Computed values

crystal, space group, case, theory, result, experimental value
Hf2PSe, R3m, "(11-20) surface, 7.2 Å film", r²SCAN+rVV10, calculated band gap 0.00 eV, -
Ti6Rh7Al16, Fm-3m, "Ge substituting for Al (9-fold site), 1 in 16", GGA-PBEsol, substitution energy -0.19 eV, -
Na2CaSnBr6, R3, "neutral Na vacancy (site 1 of 2), 30-atom cell, from the pure elements", r²SCAN, formation energy 3.73 eV, -
SrLaAs2O8, #82, "neutral Sr_i, supercell size: 24 atoms", r²SCAN, largest shift of a host atom 0.452 Å, -
Mg2TiAu3, #123, -, r²SCAN, density of states within about 0.2 eV of the Fermi level 0.470 states/eV per atom; spin polarisation near the Fermi level 14.93 %; largest spin moment on one atom 0.928 μB, -
Ga5ScN6, #25, -, SCAN, calculated band gap 2.31 eV, -
Ba2TiS3Se, Immm, "(010) surface, 12.2 Å film", r²SCAN, mean distance to the nearest neighbour 2.642 Å; distance between the film's outermost nuclei 10.44 Å; shortest distance between two atoms 2.381 Å, -
CsZn4P3, P4/mmm, -, r²SCAN, lattice constant a 4.060 Å; lattice constant c 10.41 Å, "a = 4.085, c = 10.333 Å (200 K, diffraction)"